First-principles data

formula & space group & case & theory & remark & result & experiment \\
\hline
zinc-blende BP & F$\bar{4}$3m & - & DFT-r2SCAN & without LO-TO splitting & ω$_{max}$(Γ) 818 cm⁻¹ & highest zone-centre phonon = 794 cm⁻¹ (zinc blende, 300 K, Raman scattering) \\
Mg$_3$Zn$_3$S$_5$Se & P3m1 & - & DFT-PBE & - & CBM effective mass 0.20 m0 & - \\
MgY2Ge2 & P4/mbm & - & LDA (VWN) & - & theoretical electronic band gap 0.00 eV & - \\
SrFe$_2$Al$_2$O$_6$ & I4cm & - & PBE+U & - & total magnetic moment per atom 0.00 μB/atom & - \\
NiPdGeSi & Pm & -2% biaxial strain in the (100) plane & MACE-MPA-0 (machine-learned potential) & - & V/N 14.0 Å^3/atom & - \\
zinc-blende BeS & F$\bar{4}$3m & -1.5% uniaxial strain along [001] & DFT (LDA) & - & theoretical lowest direct band-gap energy E$_{dir}$ 5.415 eV & - \\
HfO2 & P42/mnm & on the lattice of TiO2 & DFT-HSE06 & - & theoretical electronic band gap 5.96 eV & unstrained HfO2 (phase not stated): band gap = 5.9 eV \\
TaNbC & P3m1 & +3% uniaxial strain along [0001], other dimensions held & PW91 & - & DOS near E$_F$ (about ±0.4 eV) 0.377 states/eV per atom & - \\
ZrHf3Si4 & Pm & - & PET-OMAD-S (machine-learned potential) & - & E$_{form}$ -0.93 eV/atom & - \\
fcc Au & - & - & DFT (LDA) & - & DOS near E$_F$ (about ±0.2 eV) 0.280 states/eV per atom; ⟨v$_F$⟩ 13.46 10⁵ m/s & - \\
ZnSnO$_3$ & C2/m & - & MACE-MPA-0+D3(BJ) (machine-learned potential) & - & V/N 13.1 Å^3/atom & - \\
fcc Ni & - & - & DFT-r2SCAN & - & V/N 10.5 Å^3/atom & volume = 10.94 Å³/atom (diffraction) \\
RuRhAl$_2$ & P4/mmm & - & DFT-PBE & - & DOS near E$_F$ (about ±0.2 eV) 0.434 states/eV per atom; ⟨v$_F$⟩ 5.190 10⁵ m/s & - \\
SnSe & - & free-standing 2D crystal & DFT-PBEsol & doubtful: the k-points may have missed a band edge, or a crossing of bands & CBM depth below vacuum 3.48 eV & - \\
TaVO$_5$ & I4mm & on the lattice of TaNbO5 & LDA+U & doubtful: the gap is so narrow that the bands may be crossed or inverted & theoretical electronic band gap 0.07 eV & - \\
4H diamond (C) & P63/mmc & - & MEAM (force field) & - & V/N 5.6 Å^3/atom & C (Fd-3m): volume = 5.67 Å³/atom (diffraction) \\
ordered Sn$_{0.75}$Ge$_{0.25}$Se & Pm & +0.5% biaxial strain in the (001) plane & r²SCAN+rVV10 & - & lattice constant a 4.598 angstrom; unit-cell edge length b 4.063 angstrom; length of lattice vector c 11.35 angstrom; calculated density 5.830 g/cm3; average nearest-neighbour interatomic distance 2.684 angstrom; shortest Sn nearest-neighbour distance 2.733 angstrom & - \\
AgCuSn & I4mm & at 16 GPa & DFT-PBEsol & - & DOS near E$_F$ (about ±0.2 eV) 0.246 states/eV per atom; ⟨v$_F$⟩ 11.12 10⁵ m/s & - \\
SiC & P3m1 & +0.75% biaxial strain in the (0001) plane & PET-OMat-S (machine-learned potential) & - & V/N 10.6 Å^3/atom & unstrained SiC (51-layer polytype, R3m): volume = 10.34 Å³/atom (diffraction) \\
rock-salt CsH & Fm$\bar{3}$m & - & DFT-PBEsol & without LO-TO splitting & ω$_{max}$(Γ) 402 cm⁻¹ & - \\
ordered AlP$_{0.25}$As$_{0.5}$Sb$_{0.25}$ & P3m1 & on the lattice of Ga4PAs2Sb & MACE-MPA-0+D3(BJ) (machine-learned potential) & - & second-order elastic constant C$_{44}$ 30.49 GPa; Poisson's ratio ν$_H$ in the Hill approximation 0.315; polycrystalline longitudinal sound velocity 5.883 km/s; polycrystalline shear wave velocity 3.057 km/s; Debye temperature from elastic constants 354.8 K & - \\
NbTiCSi & P4/mmm & at 1.5 GPa & DFT-PBE & - & ΔV/V -0.823 % & - \\
beta-quartz GeO$_2$ & - & at 12 GPa & DFT-PBEsol & doubtful & length of lattice vector c 6.168 angstrom; average nearest-neighbour interatomic distance 1.711 angstrom; shortest O nearest-neighbour distance 1.711 angstrom; longest O–neighbour distance in the first coordination sphere 1.711 angstrom & - \\
CaZn2S2Se & P3m1 & - & DFT-PBEsol & - & CBM effective mass 0.16 m0 & - \\